First-principles data

formula & symmetry & functional & remark & highest-frequency Γ mode without LO–TO splitting [cm^-1] & expt. \\
\hline
Ba3Fe3NbSi2O14 & P321 & r²SCAN+U & without LO-TO splitting & 988 & - \\
Sr₃GeN₃ & #148 & r2SCAN & without LO-TO splitting & 591 & - \\
Pd(AsF₆)₂ & #2 & r²SCAN+rVV10 & without LO-TO splitting & 766 & - \\
barium hypophosphite (Ba(H₂PO₂)₂) & #68 & r²SCAN+rVV10 & without LO-TO splitting & 2433 & - \\
Er₄Ir₇Ge₆ & #229 & r2SCAN & without LO-TO splitting & 244 & - \\
KCuUSe₃ & #63 & r²SCAN+rVV10 & without LO-TO splitting & 201 & - \\
SrHfF6 & P21/c & r2SCAN & without LO-TO splitting & 609 & - \\
CaNiSi₂O₆ & #15 & r²SCAN+U & without LO-TO splitting & 1047 & - \\
Ca6ZrSe8 & Fm-3m & r²SCAN+rVV10 & without LO-TO splitting & 267 & - \\
lanthanum vanadate (LaVO₄) & #88 & r2SCAN & without LO-TO splitting & 851 & LaVO4 (monazite, P21/c): highest zone-centre phonon 881 cm⁻¹ (infrared) \\
Bi2WO6 & Aea2 & r2SCAN & has imaginary modes; without LO-TO splitting & 989 & Bi2WO6 (orthorhombic Aurivillius, Pca21): highest zone-centre phonon 816 cm⁻¹ (powder, 300 K, Raman) \\
YAlTe₃ & #40 & r²SCAN+rVV10 & without LO-TO splitting & 339 & - \\
MgFeSn₂O₆ & #1 & r²SCAN+U & without LO-TO splitting & 633 & - \\
double perovskite barium magnesium rhenium oxide & - & r2SCAN & has imaginary modes; without LO-TO splitting & 789 & - \\
Sr₂Mg₂As₃ & #12 & r²SCAN+rVV10 & without LO-TO splitting & 324 & - \\
cesium chlorate (CsClO₃) & #160 & r2SCAN & without LO-TO splitting & 949 & - \\
skutterudite LaRu₄As₁₂ & - & r2SCAN & without LO-TO splitting & 260 & - \\
(NH₄)₂VO(P₂O₇) & #100 & r²SCAN+U+rVV10 & has imaginary modes; without LO-TO splitting & 3524 & - \\
NaBa4CuO4(CO3)2 & I-42m & r2SCAN & without LO-TO splitting & 1448 & - \\
Gd₄Al₄O₁₁ & #6 & r2SCAN & without LO-TO splitting & 739 & - \\
FeInTeO₆ & #102 & r²SCAN+U & without LO-TO splitting & 773 & - \\
YGa₂ & #191 & r2SCAN & without LO-TO splitting & 275 & - \\
LiFe2F6 & P42/mnm & r²SCAN+U & has imaginary modes; without LO-TO splitting & 555 & - \\
Ag₃ZnF₇ & #8 & r2SCAN & has imaginary modes; without LO-TO splitting & 424 & - \\
perovskite TmVO₃ & - & r²SCAN+U & without LO-TO splitting & 702 & - \\
Bi₂MgTe₄ & #166 & r²SCAN+rVV10 & without LO-TO splitting & 219 & - \\
lutetium scandate (LuScO₃) & #194 & r2SCAN & without LO-TO splitting & 690 & - \\
C₈H₆Br₂CdN₄ & #63 & r²SCAN+rVV10 & has imaginary modes; without LO-TO splitting & 3217 & - \\
MgFeP₄O₁₂ & #15 & r²SCAN+U & without LO-TO splitting & 1339 & - \\
Ba2Gd(CO3)2F3 & Pbcn & r2SCAN & without LO-TO splitting & 1584 & - \\
Cu₆GeWS₈ & #186 & r2SCAN & without LO-TO splitting & 441 & - \\
arsenopyrite (iron arsenic sulfide) & - & r2SCAN & without LO-TO splitting & 452 & - \\